Computed values

## InZr2SbO8 (space group C2/m)
DFT (r2SCAN) results
density: 6.02 g cm⁻³
decomposition energy ΔE$_{d}$ (compound minus competing phases): 32 meV atom⁻¹
crystal binding energy relative to isolated atoms: 5.95 eV/atom

## spinel Sn$_{2}$GeN$_{4}$(311) slab
r2SCAN+rVV10 results
remark: may be polar
E$_{surf}$: 2.00 J/m^2

## NiAs-type PtPb
DFT (r2SCAN) results
magnetic moment per atom: 0.00 μB/atom

## Ba1 Ge3 La1 Li2(010) slab (space group Cmcm)
DFT (PBE) results
E$_{surf}$: 0.71 J/m^2

## Ac1 P3 Zn3 (space group Pnma)
r2SCAN+rVV10 results
mean atomic volume: 20.1 Å3/atom

## Ge–50% Si alloy with gallium doping of 10^20 cm⁻³, grown at 900 °C under a hydrogen partial pressure of 10^−2.5 bar and post-annealed at 400 °C
r2SCAN results
log₁₀ of the hole density in cm⁻³: 20.00
supersaturation (μ − μ$_{sat}$): -0.379 eV

## F12 O3 Sb2 Sn2(0001) slab (space group R$\bar{3}$c)
HSE06, with the vacuum from r2SCAN+rVV10 results
E$_{vac}$ − E$_{VBM}$ (HSE06): 11.39 eV
HSE06 electron affinity of the most stable surface: 7.27 eV

## Cd-doped GaPO$_{4}$ (ATO framework) with a charge-compensating proton
The DFT code (rVV10) results
NH$_{3}$ binding energy: 124 kJ/mol
H$_{2}$O binding energy: 78.9 kJ/mol
density: 2.98 g cm⁻³
maximum diameter of a sphere that can diffuse through: 3.6 Å

## Hg4OF6 (space group P63mc)
DFT (r2SCAN) results
mean atomic volume: 14.3 Å3/atom
lab value: volume 14.19 Å³/atom (diffraction)

## Ba1 Pd2 Sr1(111) slab (space group Fm$\bar{3}$m)
DFT (r2SCAN) results
E$_{surf}$: 0.65 J/m^2

## Ga2Al3Ge3Te4 (space group Pmn21)
optB86b-vdW results
mean atomic volume: 28.1 Å3/atom

## Cs1 Pt1 Si1 (space group P4/nmm)
DFT (PBE) results
heat of formation: -0.44 eV/atom

## rock-salt RbCl (space group Fm$\bar{3}$m)
r2SCAN+rVV10 results
heat of formation: -2.28 eV/atom
lab value: formation enthalpy -430.5 kJ/mol (298 K)

## perovskite KMgF3 (space group Pm-3m)
GW (G0W0 from r2SCAN) results
calculated E$_{g}$: 12.53 eV

## Hf3 Mg2 Pd2 (space group I4/mmm)
DFT (r2SCAN) results
mean atomic volume: 19.0 Å3/atom

## O3 Sn1 Tl2 (space group Cmcm)
DFT (r2SCAN) results
magnetic moment per atom: 0.00 μB/atom

## Co2 P2 Pr1 (space group I4/mmm)
DFT (r2SCAN) results
heat of formation: -0.98 eV/atom

## LAU-framework SiO$_{2}$ at a temperature of 290 K and a pressure of 3 bar, single-component Xe
The DFT code (rVV10) results
heat of adsorption Q$_{ads}$: 39.6 kJ/mol
activation barrier for diffusion in the crystal: 10.4 RT
log10 K$_{H}$ (K$_{H}$ in mmol/g/bar): 3.34

## Ag1 Ba2 Pt2 (space group Cmce)
DFT (r2SCAN) results
magnetic moment per atom: 0.00 μB/atom

## Al1 O12 Rh2 V3 (space group C2/m)
DFT (r2SCAN) results
heat of formation: -2.19 eV/atom

## Hg dopant in Al$_{17}$Ga$_{13}$In$_{6}$N$_{36}$
HSE06 level and multiphonon plus radiative capture, with detailed balance results
DLTS peak temperature T$_{m}$: 581 K

## Cu3Au-type Pt$_{3}$Pb
DFT (r2SCAN) results
density: 19.19 g cm⁻³
decomposition energy ΔE$_{d}$ (compound minus competing phases): 36 meV atom⁻¹
crystal binding energy relative to isolated atoms: 5.08 eV/atom
Fermi-level density of states: 0.29 per eV per atom

## Cr1 O6 Y2 (space group I$\bar{4}$2m)
DFT (r2SCAN) results
mean atomic volume: 13.5 Å3/atom

## Ca1 Hg2 O4 Sr1 (space group R$\bar{3}$m)
a learned potential, harmonic, on a structure that the potential relaxed and DFT didn't results
wavenumber of the lowest-lying q = 0 optical phonon computed with an ML potential (negative for an unstable mode): 15 cm⁻¹
highest zone-centre mode wavenumber from an ML force field neglecting LO/TO splitting: 743 cm⁻¹
MLIP-predicted frequency of the softest cell-doubling mode (negative for an unstable mode): 7 cm⁻¹
MLIP minimum phonon frequency ω$_{min}$ (negative if imaginary, otherwise 0): 0 cm⁻¹
upper limit of the phonon spectrum predicted by an ML potential: 758 cm⁻¹
MLIP-predicted mean phonon wavenumber: 269 cm⁻¹